First-principles data

tetragonal Cs1 Pb1 Pd2 (No. 129); r²SCAN+rVV10; net magnetic moment 0.0 μB per atom
tetragonal Au1 Hf1 (No. 129); DFT-PBE; net magnetic moment 0.0 μB per atom
tetragonal Br4 K2 Mg1 (No. 139); DFT (r2SCAN); net magnetic moment 0.0 μB per atom
L12 TiNi<sub>3</sub>; DFT-PBE; net magnetic moment 0.0 μB per atom
tetragonal As1 La1 Rh1 Si2 (No. 107); DFT (r2SCAN); net magnetic moment 0.0 μB per atom
trigonal Hf1 Se1 Te1 Tl1 (No. 156); DFT (r2SCAN); net magnetic moment 0.0 μB per atom
NaHf4SiSb2 (I4/mcm); DFT (r2SCAN); net magnetic moment 0.0 μB per atom
Fe2CoGe (F-43m); DFT (r2SCAN); net magnetic moment 1.5 μB per atom [expt.: saturation moment per atom = 1.35 μB (polycrystal, 5 K, SQUID magnetometry at 5 T)]
Li4Lu5Po6Te4 (P-3m1); r²SCAN+rVV10; net magnetic moment 0.0 μB per atom
BaIrBe (P4/nmm); r²SCAN+rVV10; net magnetic moment 0.0 μB per atom
orthorhombic B1 C1 Re2 Y1 (No. 63); DFT (r2SCAN); net magnetic moment 0.0 μB per atom
orthorhombic Ga1 Mo1 N1 Nb2 (No. 63); DFT (r2SCAN); net magnetic moment 0.0 μB per atom